Simulation summary

r²SCAN gives ordered Si0.25Ge0.75O2 in P1 a cell volume per atom of 16 Å^3/atom.

optB88-vdW predicts that MoP in P-6m2 (+1% biaxial strain in the (0001) plane) has a cell volume per atom of 15 Å^3/atom. Experiment gives unstrained MoP (P-6m2) a volume of 14.35 Å³/atom (diffraction).